Computed values

PBEsol gives the (101) AuAlS2 surface (space group P4_2/m) (t_film = 12.5 Å) a theoretical bandgap of 2.34 eV.
PET-OMat-S (machine-learned potential) gives Ta2Pt4Ni3 (space group C2/m) an atomic volume of 14.4 Å^3/atom.
r²SCAN+rVV10 gives a P_N center (next to 2 Hf and 4 Y) in Y4HfN5 (space group I4/m) (1 out of 15) a substitutional energy of 2.41 eV.
r²SCAN gives the (10-11) Ta2N surface (space group P-31m) (t_film = 6.7 Å) a theoretical bandgap of 0.00 eV. In experiments on bulk Ta2N (hexagonal, P63/mmc), the band gap is 0 eV (metallic, no gap).
r²SCAN predicts that the (001) surface of Au5Cu2 (space group C2/c) (3.6 Å film) has a near-Fermi-level density of states (DOS, window half-width ≈ 0.2 eV) of 0.355 states/eV per atom.
PBEsol gives a Pb_Bi center in a sheet of SiBiTe3 (1 out of 6) (remark: doubtful) a M_tot per cell of 0.496 μ_B and a highest spin magnetic moment among all atomic sites of 0.040 μ_B.
HISS predicts that the (10-10) CrNi5 surface (space group P-62m) (t_film = 3.7 Å) has a net magnetization of 1.46 μB per atom.
rev-vdW-DF2 gives Te3SeO8 (space group Pm) an atomic volume of 14.9 Å^3/atom. As measured, Te3SeO8 (P-1) has a volume of 14.64 Å³/atom (diffraction).
PBEsol gives the (10-11) PtCu6 surface (space group R-3) (t_film = 12.9 Å) a near-Fermi-level density of states (DOS, window half-width ≈ 0.2 eV) of 0.357 states/eV per atom.
HSE06 gives Cs2KRhF6 (space group Fm-3m) an atomic volume of 19.1 Å^3/atom.
r²SCAN gives the (11-20) surface of Fe3Co2Ni (space group P3m1) (6.1 Å film) (remark: not the ground state) a net magnetization of 2.21 μB per atom.
HSE06 predicts that the (100) SnSe3 surface (space group P2_1/m) (t_film = 11.1 Å) has a theoretical smallest direct gap of 0.654 eV.
r²SCAN+SOC predicts that the (010) Ti2Nb2CN3 surface (space group C2/m) (t_film = 7.6 Å) (remark: doubtful: it includes the strain energy of another functional's geometry) has a surface formation energy of 2.94 J m⁻².
LDA (VWN) gives an Al_Co center (next to 9 Co and 3 Pd) in CoPd (space group P-6m2) (25% Al doping) a near-Fermi-level density of states (DOS, window half-width ≈ 0.4 eV) of 1.012 states/eV per atom, an electron spin polarization in an energy window around E_F of -50.89 %, a M_tot per cell of 5.761 μ_B and a highest spin magnetic moment among all atomic sites of 1.988 μ_B.
PBEsol predicts that a (110)-cut slab of MgLaNiAl (film thickness ~8 Å, plane indexed on the ordered lattice) has a near-Fermi-level density of states (DOS, window half-width ≈ 0.2 eV) of 0.728 states/eV per atom.
PBEsol gives the (11-20) surface of Y2TeS (space group R3m) (4.0 Å film) a near-Fermi-level density of states (DOS, window half-width ≈ 0.2 eV) of 0.904 states/eV per atom.
HSE06+D3 predicts that Sb6Se2Te7 (space group Cm) has a theoretical bandgap of 0.39 eV.
LDA gives Hg6ZnCdTe8 (space group P1) a formation energy from the elements of -0.13 eV/atom.
MACE-MPA-0 (machine-learned potential) gives the (100) stannite-type CuZn2InS4 surface (t_film = 13.6 Å) a surface formation energy of 0.90 J m⁻².
LDA gives Y2ScInN (space group P4/mmm) a near-Fermi-level density of states (DOS, window half-width ≈ 0.4 eV) of 0.491 states/eV per atom.
r²SCAN+D3(BJ) gives an As_Te center in WSTe (space group P-6m2) (1 out of 8) a unit cell dimension a of 3.292 Å, a c-axis length of 13.38 Å, a ⟨d⟩ from the doped site to its 3 NNs of 2.551 Å and a relative change in volume per atom of -2.027 %.
r²SCAN gives CaRh3Ga2 (space group P6/mmm) a unit cell dimension a of 5.594 Å and a c-axis length of 3.783 Å.
MACE-MPA-0 (machine-learned potential) gives Fe2Rh3Au3Al4 (space group I4/mmm) (remark: doubtful: it relaxed to a cell whose proportions differ from the given one's by over 8%) an atomic volume of 14.6 Å^3/atom.
PBEsol gives La3PdGa3Ge2 (space group P-62m) a near-Fermi-level density of states (DOS, window half-width ≈ 0.2 eV) of 0.414 states/eV per atom.
HSE06 gives a neutral Ni-on-Cu antisite (next to 4 Al, 6 Cu and 2 Ni) in NiCu5Al2 (space group P4/mmm) (32-atom cell, from the pure elements) (remark: doubtful: it includes the strain energy of another functional's geometry) a formation enthalpy of -0.26 eV.
HSE06 gives the (11-20) surface of AuIn2Sn2Sb (space group R-3m) (8.1 Å film) a WF of 4.36 eV.
HSE06 predicts that an In_Ge center in alpha-cristobalite GeO2 (1 out of 8) has a theoretical HOMO-LUMO energy gap ΔE_HL of 2.359 eV, a M_tot per cell of 1 μ_B and a highest spin magnetic moment among all atomic sites of 0.434 μ_B.
PBEsol gives Fe5CoPd4 (space group Pmmm) a near-Fermi-level density of states (DOS, window half-width ≈ 0.4 eV) of 0.849 states/eV per atom, an electron spin polarization in an energy window around E_F of -54.15 % and a highest spin magnetic moment among all atomic sites of 2.953 μ_B.
r²SCAN+rVV10 gives As substituting for Te in Ga2S2Te (space group I41md) (1 in 6) a M_tot per cell of 1 μ_B and a highest spin magnetic moment among all atomic sites of 0.445 μ_B.
PBEsol predicts that a neutral O_i center in YCuO3 (space group Pnma) (calculated in a cell of 40 atoms) (remark: doubtful: the moment doesn't fit the electron count, so bands are partly filled on this k-mesh) has a M_tot per cell of 0.540 μ_B and a highest spin magnetic moment among all atomic sites of 0.196 μ_B.
WC predicts that Ca2Au2MgZn3Ga2 (space group C2) has a near-Fermi-level density of states (DOS, window half-width ≈ 0.4 eV) of 0.424 states/eV per atom.
HSE06 gives the (11-20) surface of La3P2S (space group P-3m1) (8.4 Å film) (remark: doubtful: it includes the strain energy of another functional's geometry) a surface formation energy of 1.23 J m⁻².